At the r2SCAN+U level, tetragonal Na₂W₂O₇ (disodium ditungstate) in I4̄m2 shows a V/N of 13.5 Å3/atom. Experiment gives Na2W2O7 (Cmce) a volume of 14.36 Å³/atom (diffraction).